Q: What does r2SCAN give for Rh on the Cd site in Cu2CdGeTe4 (space group I-42m, no. 121) (1 in every 4 substituted)?
A: The lattice constant a is 6.161 Å, the lattice constant c is 11.84 Å, the mean distance from the doped site to its 4 nearest neighbours is 2.562 Å and the change in volume per atom is -2.002 %.

Q: What does r2SCAN give for CaCu11Si (space group P-1, no. 2)?
A: The lattice constant a is 4.745 Å, the lattice constant b is 6.367 Å and the lattice constant c is 6.404 Å.

Q: What does r2SCAN give for AgCuSnTe3 (space group P21/m, no. 11)?
A: The lattice constant a is 8.367 Å, the lattice constant b is 4.319 Å and the lattice constant c is 8.848 Å.

Q: What does HSE06 give for chalcopyrite MgSiP2 (space group I-42d, no. 122)?
A: The lattice constant a is 5.719 Å and the lattice constant c is 10.18 Å.
When it is measured, a = 5.72, c = 10.11 Å.

Q: What does r2SCAN give for Ti on the In site in In6GaN7 (space group R-3, no. 148) (1 in every 12 substituted)?
A: The lattice constant a is 8.639 Å, the lattice constant c is 7.983 Å, the mean distance from the doped site to its 6 nearest neighbours is 2.205 Å and the change in volume per atom is 0.432 %.

Task: estimate the HSE06 result for Te on the Se site (next to 1 Cu and 1 Nb) in KCu2NbSe4 (space group Pm, no. 6) (1 in every 16 substituted).
Answer: lattice constant a 5.750 Å, lattice constant b 7.823 Å, lattice constant c 10.18 Å, mean distance from the doped site to its 2 nearest neighbours 2.612 Å and change in volume per atom 1.400 %

Q: What does r2SCAN give for As on the S site in CoPS (space group P213, no. 198) (1 in every 8 substituted)?
A: The lattice constant a is 5.427 Å, the mean distance from the doped site to its 4 nearest neighbours is 2.304 Å and the change in volume per atom is 1.222 %.

Q: What does r2SCAN give for Y3PtAl3Ge2 (space group P-62m, no. 189)?
A: The lattice constant a is 6.971 Å and the lattice constant c is 4.229 Å.

Q: What does HSE06 give for Sb on the Te site in Mg3Se2Te (space group Cc, no. 9) (1 in every 8 substituted)?
A: The lattice constant a is 7.508 Å, the lattice constant b is 13.04 Å, the lattice constant c is 7.429 Å, the mean distance from the doped site to its 4 nearest neighbours is 2.815 Å and the change in volume per atom is 0.122 %.

Task: estimate the HSE06 result for La on the Y site in Y6MoO12 (space group R-3, no. 148) (with 16.7% lanthanum).
Answer: lattice constant a 9.806 Å, lattice constant c 9.415 Å, mean distance from the doped site to its 7 nearest neighbours 2.454 Å and change in volume per atom 3.151 %

Task: estimate the r2SCAN result for Ge on the C site (5-fold site) in Mg2C3 (space group C2/m, no. 12) (1 in every 24 substituted).
Answer: lattice constant a 4.871 Å, lattice constant b 4.754 Å, lattice constant c 5.083 Å, mean distance from the doped site to its nearest neighbour 1.826 Å and change in volume per atom 5.035 %

Q: What does r2SCAN give for Mg2HgZn5S8 (space group P3m1)?
A: The lattice constant a is 3.891 Å and the lattice constant c is 25.71 Å.